Calculated properties

In₃GaS₄, nanosheet by HSE03 → calculated smallest direct gap 2.820 eV
Mo2S2SeTe (P3m1), -1% biaxial strain in the (0001) plane by HSE06 → calculated smallest direct gap 1.792 eV
Rb₄IrAuC₄ (P-3m1, #164) by PBEsol → calculated smallest direct gap 0.550 eV
MoS₂, nanosheet, using the MoSe₂ cell parameters by PBEsol → calculated smallest direct gap 1.382 eV
MgCdSn₂O₆ (R3, #146), under an applied pressure of 16 GPa by MS2 → calculated smallest direct gap 2.373 eV
HgMgS₂ (P3m1, #156), uniaxial [0001] strain of -1% by GW (G0W0 from PBE) → calculated smallest direct gap 1.408 eV
NaAsSeTe (P3m1) by HSE06 → calculated smallest direct gap 0.909 eV
2H-SiC, +1.5% (0001) biaxial strain by GW (G0W0 from LDA) → calculated smallest direct gap 4.795 eV [measured: unstrained SiC (cubic, F-43m): smallest direct gap = 6.0 eV (300 K)]
Pb₂MoWO₈ (I-4, #82), uniaxial [110] strain of -1% by HSE06@PBE → calculated smallest direct gap 4.117 eV
Al₂AsPO₈ (I-4, #82), -1.2% (001) biaxial strain by HSE06@PBE → calculated smallest direct gap 6.705 eV
SiO₂ (Fddd, #70), uniaxial [100] strain of +1% by PBE0 → calculated smallest direct gap 8.245 eV [measured: unstrained SiO2 (P42/mnm): optical gap = 8.75 eV (single crystal, 290 K, optical absorption threshold)]
Cs2PtCl6 (Fm-3m), +0.75% uniaxial strain along [001] by PBE → calculated smallest direct gap 2.012 eV [measured: unstrained Cs2PtCl6 (Fm-3m): optical gap = 2.16 eV (powder)]
Ga3Al2N5 (R3m), +0.75% biaxial strain in the (0001) plane by HSE06 → calculated smallest direct gap 3.580 eV [measured: Al0.4Ga0.6N (alloy, wurtzite, P63mc): band gap = 4.22 eV (film, 295 K, optical transmission)]
GeSnO₄ (Cmmm, #65) by PBEsol → calculated smallest direct gap 0.929 eV
CdZnS₂ (R3m, #160), using the CdZnSe₂ cell parameters by PBEsol → calculated smallest direct gap 0.914 eV
In4Al2P3Sb3 (Cm) by PBE+D3 → calculated smallest direct gap 0.186 eV